First-principles data

| Crystal | Space group | Theory | Valence of the lanthanide in the Hubbard-I limit | Charge-transfer energy from the filled bands to the 4f shell [eV] |
|---|---|---|---|---|
| monoclinic Eu1 Na2 O4 Sc1 | Cm, No. 8 | the Hubbard-I limit (on PBEsol, with multiplets scaled to measurement) | 3 | 3.23 |
| monoclinic O3 Yb2 | C2/m, No. 12 | the Hubbard-I limit (on PBEsol, with multiplets scaled to measurement) | 3 | 4.1 |
| orthorhombic Ac1 Eu1 O3 | Pnma, No. 62 | the Hubbard-I limit (on PBEsol, with multiplets scaled to measurement) | 3 | 3.3 |